Calculated properties

We ran HSE06 on monoclinic Li2Cr2O7 (lithium chromium oxide) [No. 12] and found that its theoretical least direct gap is 3.87 eV.
When orthorhombic SrCaZnBiAs [No. 36] is calculated with HSE06, the net magnetic moment is 0.00 μB per atom.
We ran r2SCAN, of the electrons alone, at long wavelengths on monoclinic ordered As2Te1.5S1.5 [No. 7] and found that its birefringence is 0.903 and its refractive index is 3.290.
We ran r²SCAN on BaPtAs [P213] and found that its lowest plasma frequency of any direction is 1.47 eV, its highest plasma frequency of any direction is 1.47 eV, its root-mean-square Fermi velocity is 2.83 10⁵ m/s, its resistivity times mean free path is 70.1 10⁻¹⁶ Ω m², its resistivity times mean free path, along the best axis is 70.1 10⁻¹⁶ Ω m² and its resistivity times mean free path, along the worst axis is 70.1 10⁻¹⁶ Ω m².
We ran r2SCAN, static, by perturbation theory on orthorhombic BaHgSnS4 (barium mercury tin sulfide) [No. 40] and found that its static d for like polarisations in the best direction is 12.15 pm/V and its powder's static d is 8.35 pm/V.
We ran derived from a calculation of effective masses (r2SCAN on HSE06+D3's structure, without spin-orbit coupling) on Mg2P2Se6 [R-3] and found that its mean electron mass within the layers in r2SCAN is 0.43 mₑ.
We ran r2SCAN, harmonic on Cu4TiTe4 [P-43m] and found that its lowest optical phonon at Γ (negative if imaginary) by r2SCAN is 62 cm⁻¹, its highest phonon at Γ without the LO shift by r2SCAN is 285 cm⁻¹, its lowest phonon among the waves that double the cell (negative if imaginary) by r2SCAN is 40 cm⁻¹, its most imaginary phonon (negative, or 0 if there is none) by r2SCAN is 0 cm⁻¹, its top of the phonon spectrum by r2SCAN is 294 cm⁻¹ and its mean phonon frequency by r2SCAN is 137 cm⁻¹.
In experiments on ThPt (Cmcm), the superconducting temperature is 0.44 K (B_f). We ran anisotropic Eliashberg theory in PBEsol on ThPt [Cmcm] and found that its superconducting temperature by anisotropic Eliashberg theory is 0.0 K.
When Tl2C2O4 [P21/c] is calculated with r2SCAN+rVV10, the density is 6.76 g/cm³, the energy above competing phases is 39 meV/atom and the cohesive energy is 5.09 eV/atom.
We ran PBEsol on orthorhombic Ba2CuRhN2 (barium copper rhodium nitride) [No. 47] and found that its formation energy is -0.45 eV per atom.
When tetragonal LuIrC (lutetium iridium carbide) [No. 131] is calculated with r2SCAN+rVV10, the volume is 15.3 Å³ per atom.
We ran DD-r2SCANH with spin-orbit coupling on monoclinic KTlO (potassium thallium oxide) [No. 12] and found that its excess of the least direct gap over the band gap by DD-r2SCANH is 0.66 eV.
When monoclinic Ta3TeSe5 [No. 8] is calculated with r2SCAN+rVV10, the density is 8.59 g/cm³, the energy above competing phases is 26 meV/atom, the cohesive energy is 5.39 eV/atom and the states at Fermi level is 0.41 per eV per atom.
Measurements on CaSiO3 (wollastonite, P-1) find a refractive index of 1.632 (at 589 nm, single listed value). Measurements on CaSiO3 (wollastonite, triclinic, P-1) find a size of the birefringence of 0.014 (at 589 nm, natural mineral). When pseudowollastonite (CaSiO3) [No. 15] is calculated with r2SCAN, of the electrons alone, at long wavelengths, the refractive index is 1.648 and the birefringence is 0.039.
We ran r²SCAN on KTe [P-62m] and found that its theoretical Kane energy of the transition across the least direct gap is 0.05 eV.
When hexagonal Pd3Tl2Bi intermetallic [No. 191] is calculated with r2SCAN+rVV10, the highest plasma frequency is 6.70 eV and the ratio of the highest to the middle plasma frequency is 1.4.
When cubic OsIrAl2 intermetallic [No. 225] is calculated with r²SCAN, the phonon-limited resistivity at 300 K along the best direction in r2SCAN is 4.86 μΩ cm.
When tetragonal BaMgSnS4 (barium magnesium tin sulfide) [No. 82] is calculated with vdW-DF-cx, the net magnetic moment is 0.00 μB per atom.
When cubic KIrO3 (potassium iridium oxide) [No. 221] is calculated with r2SCAN, for the best-conducting or the mean polarisation, the energy of the lowest plasmon for the best-conducting or the mean polarisation is 1.56 eV.
When orthorhombic ScMg2Ga2Al5 intermetallic [No. 65] is calculated with r²SCAN, the theoretical band gap is 0.00 eV.
We ran r²SCAN on trigonal K3Y(BO3)2 [No. 164] and found that its net magnetic moment is 0.00 μB per atom.
Measurements on CdGa2O4 (Fd-3m) find a band gap of 3.5 eV (powder, diffuse reflectance). When spinel CdGa2O4 [Fd-3m] (start: r²SCAN) is calculated with G₀W₀@r2SCAN, the least direct gap by G0W0 from r2SCAN is 3.98 eV and the excess of the least direct gap over the band gap by G0W0 from r2SCAN is 0.07 eV.
When monoclinic La2(SO4)3 [No. 15] is calculated with r²SCAN (remark: without LO-TO splitting), the highest zone-center phonon frequency is 1277 cm⁻¹.
We ran r2SCAN+rVV10 on SnBrF [Pmn21] and found that its formation energy is -1.64 eV per atom.
We ran r²SCAN on monoclinic LiSH [No. 9] (remark: without LO-TO splitting) and found that its highest zone-center phonon frequency is 2647 cm⁻¹.
When scheelite-type CsTcO4 [I41/a] is calculated with r²SCAN, the electronic permittivity is 2.61, the lowest optical vibration is 18 cm⁻¹, the highest vibration at Γ, with the longitudinal shift is 966 cm⁻¹ and the width of negative permittivity between 770 and 1250 cm⁻¹ is 39 cm⁻¹.
When trigonal ThHgSbP [No. 156] is calculated with HSE06, the formation energy is -0.63 eV per atom.
When tetragonal BaPtHgIn2 intermetallic [No. 107] is calculated with r2SCAN+rVV10, the density is 9.71 g/cm³, the cohesive energy is 3.51 eV/atom and the states at Fermi level is 0.614 per eV per atom.
We ran HSE06 on monoclinic Hg4SiSe6 [No. 9] and found that its theoretical least direct gap is 0.74 eV.
We ran r²SCAN on Y2HgGe2 [P4/mbm] and found that its theoretical band gap is 0.00 eV.
We ran Boltzmann equation in r2SCAN+rVV10 on K2Sn2O3 [I213] (temperature: 300) and found that its mean lattice thermal conductivity at 300 K by the Boltzmann equation in r2SCAN is 1.56 W/(m K), its lattice thermal conductivity in its worst direction at 300 K by the Boltzmann equation in r2SCAN is 1.56 W/(m K) and its ratio of the best direction's lattice thermal conductivity to the worst's at 300 K by the Boltzmann equation in r2SCAN is 1.00.
When Y2O2Te [I4/mmm] is calculated with r²SCAN, the net magnetic moment is 0.00 μB per atom.